First-principles data

We ran hybrid DFT (HSE06) on a nanosheet of MoSe2 and found that its valence band maximum below the vacuum level is 5.73 eV.

We ran AM05 on Fe7Pt8Pd (Cmmm) and found that its density of states within about 0.4 eV of the Fermi energy is 0.821 states/eV per atom, its spin polarisation near the Fermi level is -32.94 % and its highest spin magnetic moment among all atomic sites is 3.000 μB.

We ran DFT (PBE) on rutile IrO2 (+2% uniaxial deformation along [001]) (remark: doubtful) and found that its energy relative to the unstrained structure is 6.549 meV/atom.

When Y2PdInSn4 (P4/mmm) (-1.5% uniaxial deformation along [110]) is calculated with PET-OMat-S (machine-learned potential), the energy relative to the unstrained structure is 1.276 meV/atom and the axial stress under uniaxial loading (tensile positive) is -1.167 GPa.

When AgBiNH (R3m) is calculated with r²SCAN+rVV10, the calculated smallest valence-to-conduction band gap at the same k-point is 1.342 eV.

We ran DFT (LDA) on rock-salt GeSe (Fm-3m) and found that its bulk modulus B is 71 GPa. In experiments on GeSe (Pnma), the bulk modulus is 37.9 GPa.

We ran DFT (PBE) on a sheet of YLuCl6 (+0.75% biaxial strain in its plane) and found that its electron affinity (EA) is 3.14 eV.

When smithsonite (ZnCO3) (R-3c) (+3% biaxial strain in the (10-10) plane, other dimensions held) is calculated with PET-OMat-S (machine-learned potential), the energy relative to the unstrained structure is 12.54 meV/atom and the average of the two in-plane principal stresses (tension taken as positive) is 6.098 GPa.

When ordered In0.5Ga0.5Se (P-6m2) is calculated with r²SCAN+D4, the calculated smallest valence-to-conduction band gap at the same k-point is 0.827 eV.

When Ga4As3P (P-43m) (on the lattice of In4As3P) is calculated with DFT (PBE), the average distance from each atom to its closest neighbor is 2.632 Å and the mean Ga-site bond distance (CN = 4) is 2.656 Å.

We ran DFT (PBE) on Y3Ni2GeSi (Pbcm) and found that its a-axis lattice constant is 5.522 Å, its unit cell dimension b is 7.789 Å and its unit-cell edge length c is 12.59 Å.

We ran DFT (PBEsol) on Ti5SnN6 (C2/m) and found that its a-axis lattice constant is 5.242 Å, its unit cell dimension b is 9.108 Å, its unit-cell edge length c is 5.252 Å, its density is 6.198 g cm⁻³, its average distance from each atom to its closest neighbor is 2.132 Å and its conventional unit cell angle β is 109.1 °.

We ran CHGNet 0.3.0 (machine-learned potential) on Na2MnFeF6 (C2/m) (remark: not the ground state) and found that its modulus of rigidity (Hill average) is 15.01 GPa, its aggregate Young's modulus Y (VRH) is 40.44 GPa, its Poisson's ratio (Voigt–Reuss–Hill average) is 0.347, its polycrystalline longitudinal sound velocity is 4.249 km/s, its transverse acoustic velocity v_T in polycrystalline form is 2.055 km/s and its elastic Debye temperature θ_D is 295.1 K.

When SiGe (Pnma) (+2% uniaxial strain along [010]) is calculated with MACE-MPA-0 (machine-learned potential), the energy relative to the unstrained structure is 3.306 meV/atom and the axial stress under uniaxial loading (tensile positive) is 2.405 GPa.

When V2W2CN3 (Pmm2) (biaxially strained by +1% in the (001) plane) is calculated with DFT (PBEsol), the maximum distance from W to its first-shell neighbors is 2.167 Å and the relative change in the (001) interplanar spacing is -0.552 %.

When Cs2S (P6_3/mmc) is calculated with DFT (PBEsol) (remark: without LO-TO splitting), the highest phonon wavenumber at q = 0 (without LO–TO splitting) is 153 cm⁻¹.

We ran PBE+D3(BJ) on VSnSe4 (P2/m) (+3.6% uniaxial deformation along [001]) and found that its density of states within about 0.2 eV of the Fermi energy is 0.569 states/eV per atom, its spin polarisation near the Fermi level is 28.94 %, its highest spin magnetic moment among all atomic sites is 0.738 μB, its energy relative to the unstrained structure is 7.817 meV/atom and its axial stress under uniaxial loading (tensile positive) is 3.031 GPa.

When AgCo3 (Pm-3m) (in the unit cell of RhCo3) is calculated with MACE-MPA-0 (machine-learned potential), the bulk modulus B is 218 GPa.

We ran DFT (PBE) on ordered In0.75Ga0.25P (P-43m) and found that its calculated band gap is 0.62 eV. In the lab, In0.75Ga0.25P (P63mc) shows a band gap of 1.6 eV (nanostructure, 10 K, photoluminescence assigned to band-to-band emission).

When Ti2Pt3Se10 (P-3m1) (biaxially strained by -1.2% in the (0001) plane) is calculated with PBE+D3(BJ), the density of states within about 0.4 eV of the Fermi energy is 0.301 states/eV per atom, the energy relative to the unstrained structure is 2.949 meV/atom and the average of the two in-plane principal stresses (tension taken as positive) is -1.856 GPa.

We ran DFT (PBEsol) on CsGaOSe (Pmm2) (at 2 gigapascals) and found that its mean atomic volume is 23.9 Å^3/atom.

We ran DFT (PBE) on Ti3Ta2Ru4Cu (P4mm) and found that its formation energy per atom is -0.48 eV atom⁻¹.

When ordered Sn0.5Ge0.5 (P6_3mc) (ε = +1.6% along [11-20], all other strain components zero) is calculated with GFN1-xTB (tight binding), the frequency of the lowest Γ-point optical mode (negative values denote imaginary frequencies) is 29.96 cm⁻¹.

When Co2PtNi (C2/m) is calculated with EAM (force field), the modulus of rigidity (Hill average) is 57.19 GPa, the aggregate Young's modulus Y (VRH) is 156.2 GPa, the Poisson's ratio (Voigt–Reuss–Hill average) is 0.365, the polycrystalline longitudinal sound velocity is 4.529 km/s, the transverse acoustic velocity v_T in polycrystalline form is 2.085 km/s and the elastic Debye temperature θ_D is 307.9 K.

When ordered Al0.25In0.75P (P-43m) is calculated with DFT (r2SCAN), the conduction-band effective mass is 0.14 m_0.

When Pd5Ni3 (Cmm2) is calculated with WC, the net magnetization is 0.51 μB/atom.

We ran GFN1-xTB (tight binding) on GeSi2N4 (Cc) (under biaxial strain of -2.25% in the (001) plane, other dimensions fixed) and found that its conduction-band effective mass is 0.82 m_0.

We ran PET-OMat-S (machine-learned potential) on CoNiSe2 (P-3m1) and found that its mean atomic volume is 15.0 Å^3/atom.

When Na2NiO2 (Immm) is calculated with DFT (PBEsol), the frequency of the lowest Γ-point optical mode (negative values denote imaginary frequencies) is 139.2 cm⁻¹.

When a nanosheet of HfSSe is calculated with HSE06@PBE, the calculated smallest valence-to-conduction band gap at the same k-point is 1.718 eV.

We ran optB88-vdW on ZrCl4 (P2/c) (-2% uniaxial deformation along [100]) (remark: doubtful) and found that its harmonic mean of the directional hole effective masses is 1.545 m_0.

We ran PBE+D3(BJ) on Ge2SiN4 (P2_1/m) (biaxially strained by -0.75% in the (001) plane) and found that its calculated smallest valence-to-conduction band gap at the same k-point is 3.057 eV.